Calculated properties

crystal  space group  case  experimental value  theory  remark  result
Na<sub>9</sub>Cd<sub>2</sub>Ag<sub>16</sub>  Cmmm, orthorhombic  close dopant pair  -  PBEsol  -  DOS within ~0.4 eV of E<sub>F</sub> 0.271 states/eV per atom
Zn3SSe2  P63mc  -  -  HSE06@PBE  -  theoretical largest eigenvalue gap in the neighborhood of the Fermi level 2.299 eV; theoretical E<sub>gap</sub> (HOMO-LUMO) 2.299 eV
In5P3Sb2  I-4m2  (100) surface, 8.7 Å film  -  r2SCANh  -  theoretical band gap E<sub>g</sub> 1.38 eV
CaCo<sub>2</sub>As<sub>2</sub>  -  (101) film, approximately 11 Å thick, indexed in the unit cell of the ordered structure  -  PBEsol  -  WF 4.60 eV
BaSrAg<sub>4</sub>O<sub>4</sub>  I-4m2, tetragonal  -  -  MACE-MPA-0 (machine-learned potential)  -  ΔH<sub>f</sub> -1.24 eV/atom
Ti<sub>3</sub>IrSi<sub>4</sub>  Pm, monoclinic  zinc replacing silicon (site 1 of 4), 1/16 substitution  -  r2SCAN  -  DOS within ~0.4 eV of E<sub>F</sub> 0.493 states/eV per atom
AlIn<sub>2</sub>Ga<sub>3</sub>N<sub>6</sub>  C2/m, monoclinic  -  -  GFN1-xTB (tight binding)  doubtful: the cell is unstable against strain in DFT  Voigt–Reuss–Hill shear modulus 56.20 GPa; VRH Young's modulus 145.5 GPa; Poisson's ratio ν<sub>H</sub> in the Hill approximation 0.294; aggregate compressional wave velocity V<sub>P</sub> 5.502 km/s; transverse sound velocity v<sub>t</sub> of the polycrystalline aggregate 2.969 km/s; elastic-constant Debye temperature T<sub>D</sub> 431.8 K
bismuth selenide  Pnma, orthorhombic  -  Bi2Se3 (R-3m): formation enthalpy = -33.45 kcal/mol (298 K, thermochemical measurement)  PBEsol  -  ΔH<sub>f</sub> -0.36 eV/atom
In<sub>4</sub>SbAs<sub>3</sub>  P-43m, cubic  neutral vacant antimony site, 32-atom supercell  -  PBE  doubtful: the moment doesn't fit the electron count, so bands are partly filled on this k-mesh  total spin magnetic moment of the cell 0.502 Bohr magnetons; maximum atom-resolved spin moment 0.057 Bohr magnetons
lithium cobalt oxide  P6<sub>3</sub>mc, hexagonal  -  LiCoO2 (R-3m): formation enthalpy = -679.6 kJ/mol (powder, 300 K)  PBE  -  ΔH<sub>f</sub> -1.50 eV/atom
beta-gallium selenide  P6<sub>3</sub>/mmc, hexagonal  sheet, 2-layer  GaSe (P-6m2): ionisation energy = 5.4 eV (ultraviolet photoemission in ultrahigh vacuum)  PBE+D4  -  ionization potential 5.55 eV
Ti<sub>3</sub>GaAl<sub>2</sub>  -  (001) film, film thickness ca. 14 Å, Miller indices {101} referred to the underlying tetragonal lattice  -  PBEsol  -  DOS within ~0.2 eV of E<sub>F</sub> 1.096 states/eV per atom
Bi<sub>2</sub>Sb<sub>4</sub>Se<sub>6</sub>Te<sub>3</sub>  -  sheet  -  r2SCAN  -  a-axis lattice constant 4.160 Å; b-axis lattice constant 21.66 Å; mean nearest-neighbour distance 2.869 Å; thickness between the outermost atoms 7.259 Å; average bond length from Bi to its 6 closest atoms 3.051 Å
Sc<sub>5</sub>InY<sub>2</sub>N<sub>8</sub>  Pm, monoclinic  -  -  optB88-vdW  doubtful: it includes the strain energy of another functional's geometry  ΔH<sub>f</sub> -2.03 eV/atom
RuCuAl<sub>2</sub>(1 1 0) surface  P4/mmm, tetragonal  4.3 Å thick  -  LDA  doubtful  electronic density of states at the Fermi level N(E<sub>F</sub>) 0.640 states/eV per atom
SiGe<sub>7</sub>  P-43m, cubic  -  -  LDA  -  Voigt–Reuss–Hill shear modulus 57.42 GPa; VRH Young's modulus 137.8 GPa; mixing energy relative to Si and Ge in the Fd-3m structure 5.907 meV per atom; Poisson's ratio ν<sub>H</sub> in the Hill approximation 0.200; Vickers hardness (empirical model) 8.670 GPa; aggregate compressional wave velocity V<sub>P</sub> 5.438 km/s
Sc<sub>2</sub>InN<sub>3</sub>  P-3m1, trigonal  -  -  PBEsol  doubtful: it includes the strain energy of another functional's geometry  ΔH<sub>f</sub> -1.30 eV/atom
NiW  P4/mmm  (110) surface, 7.5 Å film  -  SevenNet-0 (machine-learned potential)  -  E<sub>surf</sub> 2.76 J/m²
Li2PtF6  P42/mnm  (001) surface, 13.7 Å film  -  HSE06@PBE  -  ionization potential 8.52 eV
titanium monoselenide(1 0 0) surface  Pnma, orthorhombic  12.8 Å thick  -  LDA  -  DOS within ~0.2 eV of E<sub>F</sub> 0.953 states/eV per atom
ZrPtSe<sub>4</sub>  P2/m, monoclinic  -  -  PBE+D3(BJ)  -  a-axis lattice constant 5.890 Å; b-axis lattice constant 3.755 Å; unit-cell parameter c 6.030 Å; density ρ 7.507 g/cm3; mean nearest-neighbour distance 2.583 Å; angle between the a and c axes of the conventional cell 93.06 degrees
CdCl2-type NiCl2  R-3m  sheet, 3 layers  -  r2SCAN  -  magnetic moment per atom 0.67 μ_B/atom
rutile VO2  P42/mnm  -  a = 4.517, c = 2.872 Å (diffraction)  PBEsol  -  a-axis lattice constant 4.536 Å; unit-cell parameter c 2.802 Å
In<sub>2</sub>GaAs<sub>3</sub>(1 0 0) surface  Imm2, orthorhombic  8.5 Å thick  -  PBEsol  doubtful: it includes the strain energy of another functional's geometry  E<sub>surf</sub> 0.59 J/m²